[SevenNet-0 (machine-learned potential)] Ag2BaBSe4 (space group I-42m): average volume per atom = 25 Å3/atom
[MACE-MPA-0 (machine-learned potential)] Nb4B2SnAs (space group P-6m2): average volume per atom = 16 Å3/atom
[DFT (PBEsol)] Ca2Mn3FeC4 (space group C2): average volume per atom = 11 Å3/atom
[r2SCAN+D3(BJ)] KInIBr2 (space group P1): average volume per atom = 38 Å3/atom
[MACE-MPA-0 (machine-learned potential)] Zn2Au2Pd5 (space group C2/m): average volume per atom = 16 Å3/atom
[r2SCAN meta-GGA] Co2YB2C (space group I4/mmm): average volume per atom = 11 Å3/atom
[r2SCAN meta-GGA] Ir3CuAl3 (space group Cm): average volume per atom = 14 Å3/atom
[PET-OMat-S (machine-learned potential)] B1 YSb: average volume per atom = 30 Å3/atom; vs experimental value: volume 29.28 Å³/atom (diffraction)
[HSE06+D3] InSbSe3 (space group Cmc21): average volume per atom = 27 Å3/atom
[DFT-LDA] SnGeTe4 (space group I-4): average volume per atom = 32 Å3/atom
[HSE06 hybrid DFT] K5LiSb2 (space group R-3m): average volume per atom = 38 Å3/atom
[GFN1-xTB (tight binding)] ordered Bi2S0.5Se2.5 (space group Cm): average volume per atom = 25 Å3/atom